First-principles data

crystal; space group; measured; method; theoretical band gap [eV]
ScSn7O16; Immm; -; r²SCANh; 0.00
ZnGaAlSe4; I-4; -; an optimally tuned hybrid with spin-orbit coupling; 3.42
Na7Sr8Mn8TlH48; Imm2; -; hybrid DFT (HSE06); 2.40
TiCrAs; P-62m; -; DFT (r2SCAN); 0.00
Ag16In15RuTe24Se8; P1; -; r²SCAN+rVV10; 0.26
Tl2ZnTe2; Ibam; -; G0W0 with spin-orbit coupling; 1.06
orthorhombic LaGaO3; Pnma; band gap = 4.4 eV (orthorhombic perovskite); G0W0 with spin-orbit coupling; 5.86
defect chalcopyrite ZnGa2S4; -; -; r²SCAN+rVV10; 2.93
Cu16Zn7MnSn8Se24S8; P1; -; hybrid DFT (HSE06); 0.88
ScTi3O; Pm-3m; -; DFT (r2SCAN); 0.00
Ag2CdGeS4; Pna21; band gap = 2.32 eV (UV/vis/NIR diffuse reflectance); hybrid DFT (HSE06); 2.02
ferberite (FeWO4); P2/c; -; hybrid DFT (HSE06); 2.06
K2PtAs2; Cmcm; -; HSE06 with spin-orbit coupling; 0.96
CuMgV2O7; Cc; -; hybrid DFT (HSE06); 3.61
BeAl2SiN4; Pmn21; -; hybrid DFT (HSE06); 6.41
Mg8Be7GeTe16; I-4; -; HSEsol; 1.35